1. lead hafnium titanium oxide Pb₂HfTiO₆ (space group P4/mmm), under an applied pressure of 8 GPa: MACE-MPA-0 (machine-learned potential) atomic volume 13 Å^3/atom
2. strontium zirconium titanium oxide Sr₂ZrTiO₆ (space group P4/mbm): GGA-PBE atomic volume 13 Å^3/atom
3. lead titanium tin oxide Pb₂TiSnO₆ (space group I4mm): PET-OMat-S (machine-learned potential) atomic volume 15 Å^3/atom
4. cobalt palladium nickel silicide CoPd₃Ni₂Si₃ (space group I-4m2): r²SCAN atomic volume 14 Å^3/atom
5. barium magnesium fluoride BaMg₂F₆ (space group P-3m1): PET-MAD-S 1.6+D3(BJ) (machine-learned potential) atomic volume 13 Å^3/atom
6. Ga4As3Bi (space group Pmm2), at 4 GPa: CHGNet 0.3.0 (machine-learned potential) (remark: doubtful: it relaxed to a cell whose proportions differ from the given one's by over 8%) atomic volume 24 Å^3/atom
7. Tl₃PBr₆ (space group Fm-3m), under an applied pressure of 1 GPa: DFT-LDA atomic volume 31 Å^3/atom
8. SnGeSi₁₂ (space group R3m), biaxially strained by -0.75% in the (0001) plane: GFN1-xTB (tight binding) atomic volume 22 Å^3/atom
9. Mg₂BiSbN₄ (space group I-4m2): GGA-PBE atomic volume 13 Å^3/atom
10. CuPt-ordered Ga₂PAs: GFN1-xTB (tight binding) atomic volume 23 Å^3/atom
11. FeCoNi2 (space group R-3m), -0.5% biaxial strain in the (0001) plane: GGA-PBEsol atomic volume 11 Å^3/atom
12. calcium indium aluminum oxide CaInAlO₄ (space group R3m): GGA-PBEsol atomic volume 13 Å^3/atom
13. cadmium zinc sulfide CdZn₅S₆ (space group P3m1), biaxially strained by +3% in the (0001) plane: GGA-PBE atomic volume 22 Å^3/atom
14. B1 AlN, biaxially strained by +1.6% in the (111) plane: r²SCAN atomic volume 8 Å^3/atom [experiment: unstrained AlN (P63mc): volume 10.43 Å³/atom (diffraction)]
15. KAlSTe (space group Pmm2): PET-OMAD-S (machine-learned potential) atomic volume 31 Å^3/atom
16. Zn₂SSe (space group P-4m2), biaxially strained by +2.4% in the (110) plane: Stillinger-Weber (force field) atomic volume 22 Å^3/atom
17. zirconium tungsten telluride ZrWTe₈ (space group P422), uniaxial strain ∥ [110]: +0.8%: GGA-PBEsol atomic volume 29 Å^3/atom
18. Be₃HgS₂Te₂ (space group R3m): vdW-DF-cx atomic volume 21 Å^3/atom
19. Ag₂In₂AsF (space group P4mm), under an applied pressure of 10 GPa: PET-OMAD-S (machine-learned potential) atomic volume 17 Å^3/atom
20. γ-Nb₄N₃, biaxially strained by -2.4% in the (001) plane: GGA-PBEsol atomic volume 11 Å^3/atom
21. 2H-WTe2 (space group P63/mmc): rev-vdW-DF2 atomic volume 25 Å^3/atom
22. CoNi3Si8 (space group P4/mmm), +1% biaxial strain in the (001) plane: GGA-PBE atomic volume 13 Å^3/atom
23. tungsten molybdenum oxide WMoO₆ (space group Amm2): vdW-DF-cx atomic volume 12 Å^3/atom
24. molybdenum niobium titanium oxide MoNbTi₂O₈ (space group C2/m), under an applied pressure of 2 GPa: optB88-vdW atomic volume 11 Å^3/atom
25. Zn₂SeTe (space group P3m1): DFT-LDA atomic volume 25 Å^3/atom
26. scandium indium oxide ScInO₃ (space group R32): r²SCAN atomic volume 12 Å^3/atom
27. YAgOSe (space group R3m): PET-OMAD-S (machine-learned potential) atomic volume 18 Å^3/atom
28. NaSr2Fe3O6 (space group Fmmm): PBE+U atomic volume 14 Å^3/atom
29. scandium indium nitride ScInN₂ (space group P4/mmm), uniaxial strain ∥ [110]: +0.5%: LAK atomic volume 12 Å^3/atom
30. gallium aluminum phosphide GaAlP₂ (space group P3m1): MS2 atomic volume 21 Å^3/atom
31. tantalum vanadium sulfide TaVS₅ (space group I4mm): GGA-PBEsol atomic volume 31 Å^3/atom
32. strontium copper nickel arsenide SrCuNiAs₂ (space group I-4m2), biaxially strained by +1.5% in the (110) plane: PET-OMat-S (machine-learned potential) atomic volume 19 Å^3/atom